First-principles data

Compound & Symmetry & Case & Functional & Remark & Result & experiment \\
\hline
Pb$_{4}$SnSe$_{2}$Te$_{3}$ & R$\bar{3}$m & +2.25% equibiaxial strain in (0001) & GGA-PBEsol & - & energy relative to the unstrained structure 6.171 meV per atom; ⟨σ$_{∥}$⟩ (tension positive) 1.393 GPa & - \\
CoNi4Cu3 & Cmmm & on the lattice of CoNi4Ag3 & HSE & - & calculated VBM–CBM gap 0.00 eV & - \\
Zr$_{6}$CAs & R$\bar{3}$ & - & HSE & - & formation energy per atom -0.47 eV per atom & - \\
Cu2HgSnSeTe3 & Cm & - & r²SCAN & - & formation energy per atom -0.22 eV per atom & - \\
polar orthorhombic HfO$_{2}$ & Pca2$_{1}$ & - & TASK & - & calculated VBM–CBM gap 5.84 eV & HfO2 (phase not stated): band gap 6.0 eV \\
V$_{2}$MoS$_{8}$ & Cmm2 & pressure: 1.5 GPa & r2SCAN+D3(BJ) & - & lattice constant a 4.331 angstrom; cell parameter along the b axis 22.11 angstrom; unit cell dimension c 5.577 angstrom; mass per unit volume 2.825 g/cm3; mean nearest-neighbor separation 2.138 angstrom; shortest S nearest-neighbour distance 2.004 angstrom & - \\
FeCu$_{7}$ & Fm$\bar{3}$m & - & r²SCAN & not the ground state & mass per unit volume 8.938 g/cm3; mean nearest-neighbor separation 2.543 angstrom; lattice constant a 7.192 angstrom; average distance from the Fe site to its 12 nearest neighbors 2.543 angstrom & - \\
cubic TiS$_{2}$ & Fd$\bar{3}$m & ε_[001] = -1.6%, uniaxial & PET-MAD-S 1.6 (machine-learned potential) & - & volume 19.5 Å3/atom & unstrained TiS2 (C2/m): volume 39.12 Å³/atom (diffraction) \\